Simulation summary

Task: estimate the the Bethe-Salpeter equation (on r2SCAN's bands) result for Li3AgCr2O8 (C2).
Answer: BSE binding energy of the lowest singlet exciton 1.122 eV, energy of the first bright exciton relative to the lowest singlet exciton 0.000 meV, total oscillator strength per unit volume of the lowest-energy bright exciton 0.12 per nm³, oscillator strength f of the lowest-energy bright exciton, maximized over light polarization 0.4 per nm³ and exciton singlet–triplet splitting 266.0 meV

Q: What does the Bethe-Salpeter equation (on r2SCAN's bands) give for monoclinic SnSO4 (C2)?
A: The BSE binding energy of the lowest singlet exciton is 0.425 eV, the energy of the first bright exciton relative to the lowest singlet exciton is 0.000 meV, the splitting between the lowest singlet and the first non-dark singlet is 0.000 meV, the total oscillator strength per unit volume of the lowest-energy bright exciton is 1.57 per nm³, the oscillator strength f of the lowest-energy bright exciton, maximized over light polarization is 4.7 per nm³ and the exciton singlet–triplet splitting is 1014.3 meV.

Task: estimate the the Bethe-Salpeter equation (on r2SCAN's bands) result for rhombohedral VRbCl3F3 (R3m).
Answer: BSE binding energy of the lowest singlet exciton 2.243 eV, energy of the first bright exciton relative to the lowest singlet exciton 456 meV, total oscillator strength per unit volume of the lowest-energy bright exciton 0.50 per nm³ and exciton singlet–triplet splitting 309.8 meV

Q: What does the Bethe-Salpeter equation (on r2SCAN's bands) give for hexagonal AgBaP3O9 (P-6c2) (gap: G0W0)?
A: The BSE binding energy of the lowest singlet exciton is 1.713 eV, the splitting between the lowest singlet and the first non-dark singlet is 1365 meV and the exciton singlet–triplet splitting is 397.7 meV.

Task: estimate the the Bethe-Salpeter equation (on r2SCAN's bands) result for dolomite-type BaTi(BO3)2 (R-3).
Answer: BSE binding energy of the lowest singlet exciton 1.160 eV, energy of the first bright exciton relative to the lowest singlet exciton 486 meV, splitting between the lowest singlet and the first non-dark singlet 486 meV, total oscillator strength per unit volume of the lowest-energy bright exciton 0.20 per nm³, oscillator strength f of the lowest-energy bright exciton, maximized over light polarization 0.3 per nm³ and exciton singlet–triplet splitting 48.3 meV

Task: estimate the the Bethe-Salpeter equation (on r2SCAN's bands) result for orthorhombic BeICl (Cmmm) (gap: HSE06).
Answer: BSE binding energy of the lowest singlet exciton 0.594 eV and splitting between the lowest singlet and the first non-dark singlet 58 meV

Q: What does the Bethe-Salpeter equation (on r2SCAN's bands) give for tetragonal AlSbO4 (P-421m)?
A: The BSE binding energy of the lowest singlet exciton is 0.325 eV.

Task: estimate the the Bethe-Salpeter equation (on r2SCAN's bands) result for monoclinic SnGeOF2 (C2/m).
Answer: BSE binding energy of the lowest singlet exciton 0.645 eV and exciton singlet–triplet splitting 612.8 meV

Task: estimate the the Bethe-Salpeter equation (on r2SCAN's bands) result for monoclinic P8O17 (Pm) (gap: G0W0).
Answer: BSE binding energy of the lowest singlet exciton 1.908 eV, splitting between the lowest singlet and the first non-dark singlet 0.000 meV and exciton singlet–triplet splitting 984.0 meV

Q: What does the Bethe-Salpeter equation (on r2SCAN's bands) give for ScGaCl4 (P2/c)?
A: The BSE binding energy of the lowest singlet exciton is 0.780 eV, the energy of the first bright exciton relative to the lowest singlet exciton is 0.000 meV, the total oscillator strength per unit volume of the lowest-energy bright exciton is 0.61 per nm³ and the exciton singlet–triplet splitting is 99.4 meV.

Q: What does the Bethe-Salpeter equation (on r2SCAN's bands) give for elpasolite (AlNaK2F6)?
A: The BSE binding energy of the lowest singlet exciton is 1.730 eV, the energy of the first bright exciton relative to the lowest singlet exciton is 452 meV, the total oscillator strength per unit volume of the lowest-energy bright exciton is 13.79 per nm³ and the exciton singlet–triplet splitting is 237.6 meV.

Q: What does the Bethe-Salpeter equation (on r2SCAN's bands) give for delafossite CuScO2 (R-3m)?
A: The BSE binding energy of the lowest singlet exciton is 0.280 eV, the energy of the first bright exciton relative to the lowest singlet exciton is 0.000 meV, the splitting between the lowest singlet and the first non-dark singlet is 0.000 meV, the total oscillator strength per unit volume of the lowest-energy bright exciton is 3.68 per nm³ and the oscillator strength f of the lowest-energy bright exciton, maximized over light polarization is 5.5 per nm³.
When it is measured, the exciton binding is 0.38 eV (the top of a reported range from 0.3 eV).